First-principles data

When orthorhombic Cu2SiS3 (space group Cmc2_1, No. 36) is calculated with r2SCAN meta-GGA, the volume is 17.4 A^3/atom.

When orthorhombic SnCr3C (space group Cmcm, No. 63) is calculated with r2SCAN meta-GGA, the volume is 13.9 A^3/atom.

We ran r2SCAN meta-GGA on rhombohedral Ag6TiLa (space group R3m, No. 160) and found that its volume is 20.2 A^3/atom.

When orthorhombic Ca5Ge2S (space group Cmcm, No. 63) is calculated with r2SCAN meta-GGA, the volume is 27.0 A^3/atom.

When monoclinic niobium dioxyfluoride (space group Cc, No. 9) is calculated with r2SCAN meta-GGA, the volume is 14.8 A^3/atom.

We ran r2SCAN meta-GGA on Ni3C2 (space group P-3m1) and found that its volume is 8.9 A^3/atom.

When triclinic BiSbSe4 (space group P-1, No. 2) is calculated with r²SCAN+rVV10, the volume is 27.6 A^3/atom.

When cubic AgCrZr2 (space group Fm-3m, No. 225) is calculated with r2SCAN meta-GGA, the volume is 19.8 A^3/atom.

We ran r2SCAN meta-GGA on monoclinic Al8Fe7 (space group C2/m, No. 12) and found that its volume is 12.8 A^3/atom.

When tetragonal Cr2SiBi (space group P4/nmm, No. 129) is calculated with r²SCAN+rVV10, the volume is 17.8 A^3/atom.

We ran r²SCAN+U on orthorhombic PtCuO2 (space group Pmna, No. 53) and found that its volume is 11.8 A^3/atom.

When rhombohedral TiMgO2 (space group R-3m, No. 166) is calculated with r2SCAN meta-GGA, the volume is 9.5 A^3/atom.

When ReB2 (P63/mmc) is measured, the volume is 9.08 Å³/atom (diffraction). When rhombohedral rhenium diboride (space group R-3m, No. 166) is calculated with r2SCAN meta-GGA, the volume is 9.1 A^3/atom.

When triclinic Zr2O6C (space group P-1, No. 2) is calculated with r²SCAN+rVV10, the volume is 12.2 A^3/atom.

When Ti2Nb3C (space group P-1) is calculated with r2SCAN meta-GGA, the volume is 15.6 A^3/atom.

When triclinic MoPdBa2Te4 (space group P1, No. 1) (non-spin-polarized) is calculated with r2SCAN meta-GGA, the volume is 34.6 A^3/atom.

When hexagonal K4S2CO3 (space group P-6m2, No. 187) is calculated with r2SCAN meta-GGA, the volume is 22.6 A^3/atom.

We ran r2SCAN meta-GGA on monoclinic Ga2Ge3N4 (space group P2_1, No. 4) and found that its volume is 13.8 A^3/atom.

When tetragonal CuCaSeF (space group P4/nmm, No. 129) is calculated with r2SCAN meta-GGA, the volume is 16.3 A^3/atom.

When tetragonal Zn2SiAs4 (space group I4_1/amd, No. 141) is calculated with r²SCAN+rVV10, the volume is 21.8 A^3/atom.

We ran r2SCAN meta-GGA on hexagonal Ni4Co3FeSi4 (space group P6_3/mmc, No. 194) and found that its volume is 10.8 A^3/atom.

When Ge3SiO8 (space group P3221) is calculated with r2SCAN meta-GGA, the volume is 13.3 A^3/atom.

We ran r²SCAN+rVV10 on PtSc2S4 (space group P-1) and found that its volume is 20.3 A^3/atom.

When ZrGaSi2 (space group P-1) is calculated with r2SCAN meta-GGA, the volume is 17.2 A^3/atom.

We ran r2SCAN meta-GGA on monoclinic SnAlNi3 (space group P2/m, No. 10) and found that its volume is 13.3 A^3/atom.

We ran DFT (PBEsol) on tetragonal Pd2Ni2H (space group P4/mmm, No. 123) and found that its volume is 10.6 A^3/atom.

When triclinic NbGe6 (space group P-1, No. 2) is calculated with r2SCAN meta-GGA, the volume is 20.0 A^3/atom.

We ran r²SCAN+rVV10 on monoclinic NbTaIrO7 (space group P2_1/c, No. 14) and found that its volume is 11.4 A^3/atom.

We ran r2SCAN meta-GGA on monoclinic Al2GaBN4 (space group Pc, No. 7) and found that its volume is 10.1 A^3/atom.

We ran r²SCAN+U on tetragonal VBaO3 (space group I4/mcm, No. 140) and found that its volume is 12.4 A^3/atom.

We ran r2SCAN meta-GGA on orthorhombic Ru2CaSi (space group Pnma, No. 62) and found that its volume is 16.5 A^3/atom.

When rhombohedral GaNiSbS4 (space group R-3m, No. 166) is calculated with r²SCAN+rVV10, the volume is 20.3 A^3/atom.